When Cu2BaGeS4 (P3121) is calculated with r2SCAN meta-GGA, the calculated least direct gap is 1.46 eV. In experiments on Cu2BaGeS4 (P3121), the band gap is 2.47 eV (powder).
When Nb2Sr6O11 (P1) is calculated with HSE06 hybrid DFT, the calculated least direct gap is 5.12 eV and the calculated band gap with spin-orbit coupling is 5.05 eV.
We ran HSE06+D3 on TaKB2O6 (Pmn21) and found that its calculated least direct gap is 5.66 eV, its calculated band gap with spin-orbit coupling is 5.31 eV, its density is 4.26 g/cm³ and its energy above competing phases is 34 meV/atom.
We ran HSE06 hybrid DFT on NaAlCO3F2 (Imma) and found that its calculated least direct gap is 6.87 eV.
We ran HSE06 hybrid DFT on scheelite-type silver pertechnetate (I41/a) and found that its calculated least direct gap is 2.92 eV and its calculated band gap with spin-orbit coupling is 2.69 eV.
We ran HSE06+D3 on chalcopyrite cadmium tin diphosphide and found that its calculated least direct gap is 1.38 eV, its calculated band gap with spin-orbit coupling is 1.37 eV, its density is 4.97 g/cm³ and its energy above competing phases is -31 meV/atom. When it is measured, the band gap is 1.17 eV (chalcopyrite), the band gap is 1.16 eV (chalcopyrite) and the density is 4.85 g/cm³ (chalcopyrite, 298 K, X-ray).
We ran HSE06 hybrid DFT on ZnBeGe2As4 (I-4) and found that its calculated least direct gap is 1.59 eV and its calculated band gap with spin-orbit coupling is 1.18 eV.
When InScS3 (Cmc21) is calculated with HSE06+D3, the calculated least direct gap is 2.75 eV, the density is 3.80 g/cm³ and the energy above competing phases is 50 meV/atom.
When chalcopyrite CGSe (I-42d) is calculated with HSE06 hybrid DFT, the calculated least direct gap is 1.36 eV, the calculated band gap with spin-orbit coupling is 1.30 eV, the density is 5.45 g/cm³ and the energy above competing phases is -93 meV/atom. Measurements on it find a band gap of 1.69 eV (single crystal, listed with 7.7 K photoluminescence data), a band gap of 1.68 eV (bulk) and a density of 5.45 g/cm³ (chalcopyrite).
When Ga4HgAs4S (R3m) is calculated with HSE06 hybrid DFT, the calculated least direct gap is 1.16 eV and the calculated band gap with spin-orbit coupling is 1.05 eV.
We ran rev-vdW-DF2 on ZnTc2O8 (P-3m1) and found that its calculated least direct gap is 3.30 eV.
We ran HSE06 hybrid DFT on AlGeSe (R-3m) and found that its calculated least direct gap is 1.45 eV and its calculated band gap with spin-orbit coupling is 1.27 eV.
When pyrochlore Lu2Ge2O7 (Fd-3m) is calculated with HSE06 hybrid DFT, the calculated least direct gap is 5.59 eV.
When AlPO4 (aluminium orthophosphate) (I-4) is calculated with HSE06 hybrid DFT, the calculated least direct gap is 7.64 eV.
We ran HSE06 hybrid DFT on marcasite-type ruthenium ditelluride and found that its calculated least direct gap is 1.71 eV and its calculated band gap with spin-orbit coupling is 0.97 eV. When RuTe2 (phase not stated) is measured, the band gap is 0.25 eV.
We ran HSE06 hybrid DFT on BeZnGe2N4 (I-4) and found that its calculated least direct gap is 3.86 eV, its density is 5.60 g/cm³ and its energy above competing phases is 46 meV/atom.
We ran HSE06 hybrid DFT on AgZn2O4B (P21/c) and found that its calculated least direct gap is 2.96 eV, its calculated band gap with spin-orbit coupling is 2.94 eV, its density is 5.26 g/cm³ and its energy above competing phases is 15 meV/atom.
When Ga2S3 (digallium trisulfide) (R-3m) is calculated with HSE06+D3, the calculated least direct gap is 1.41 eV, the calculated band gap with spin-orbit coupling is 0.85 eV, the density is 4.33 g/cm³ and the energy above competing phases is 124 meV/atom. In experiments on Ga2S3 (Cc), the band gap is 3.2 eV and the density is 3.65 g/cm³ (298 K). In experiments on Ga2S3 (monoclinic, Cc), the band gap is 3.05 eV (single crystal, 300 K, thermoreflectance).
When In6PtGe2O9 (Fm-3m) is calculated with HSE06 hybrid DFT, the calculated least direct gap is 2.64 eV and the calculated band gap with spin-orbit coupling is 2.48 eV.
When Ge3TeSe2 (P3m1) is calculated with HSE06 hybrid DFT, the calculated least direct gap is 0.77 eV.
We ran HSE06 hybrid DFT on Li2PdF6 (P42/mnm) and found that its calculated least direct gap is 4.29 eV and its calculated band gap with spin-orbit coupling is 4.29 eV.
We ran HSE06 hybrid DFT on YbAG (ytterbium aluminium garnet) and found that its calculated least direct gap is 5.06 eV, its calculated band gap with spin-orbit coupling is 4.78 eV, its density is 6.64 g/cm³ and its energy above competing phases is -37 meV/atom. Experimentally, it has a density of 6.62 g/cm³ (garnet).
When ZnGaPS (Pmm2) is calculated with r2SCAN+rVV10, the calculated least direct gap is 1.30 eV.
When WLa4Si5O18 (P1) (nonmagnetic calculation) is calculated with r2SCAN meta-GGA, the calculated least direct gap is 0.95 eV.
When GdTa3O9 (Pnma) is calculated with HSE06 hybrid DFT, the calculated least direct gap is 4.32 eV.
When BaFe12O19 (BaM) (P63/mmc) is calculated with r2SCAN+U, the calculated least direct gap is 2.19 eV and the calculated band gap with spin-orbit coupling is 1.79 eV.
When Au2SnO3 (P212121) is calculated with HSE06 hybrid DFT, the calculated least direct gap is 1.61 eV.
When Ag8Pd(BC4N4)7(CN)4 (P1) is calculated with HSE06 hybrid DFT, the calculated least direct gap is 0.07 eV.
When KInO2 (R-3m) is calculated with HSE06 hybrid DFT, the calculated least direct gap is 3.95 eV.
When PtGeTe (P213) is calculated with HSE06 hybrid DFT, the calculated least direct gap is 0.89 eV.
When Ge4TeS3 (P-1) is calculated with HSE06 hybrid DFT, the calculated least direct gap is 1.47 eV.
We ran HSE06 hybrid DFT on ZnMgTeSe (P3m1) and found that its calculated least direct gap is 2.52 eV, its calculated band gap with spin-orbit coupling is 2.23 eV, its density is 4.41 g/cm³ and its energy above competing phases is 26 meV/atom.